Calculated properties

| Formula | Space group | Case | experiment | Functional | Remark | Atomic volume [Å³/atom] |
|---|---|---|---|---|---|---|
| VNb5Sn2 | P-4m2 | -0.8% biaxial strain in the (100) plane | - | DFT-r2SCAN | - | 18.1 |
| Sc4SiPS2 | Cmme | - | - | PET-OMat-S (machine-learned potential) | - | 18.7 |
| ordered HgIn0.5Al0.5Cl2 | Cm | - | - | PET-OMat-S (machine-learned potential) | doubtful: it relaxed to a cell whose proportions differ from the given one's by over 8% | 36.7 |
| rutile SnO2 | P42/mnm | +1.5% biaxial strain in the (100) plane | unstrained SnO2 (P42/mnm): volume = 11.97 Å³/atom (diffraction) | DFT-r2SCAN | - | 12.2 |
| PbNi2Co2U | Imm2 | - | - | DFT-PBEsol | - | 14.1 |
| PbCo2Mn | Fm-3m | [001] axis strained uniaxially by -1.5% | - | DFT-r2SCAN | - | 14.0 |
| TiMnO4 | P21/c | -2% biaxial strain in the (001) plane | - | SevenNet-0 (machine-learned potential) | - | 10.0 |
| SnPdTi6 | R-3 | - | - | DFT-r2SCAN | - | 16.9 |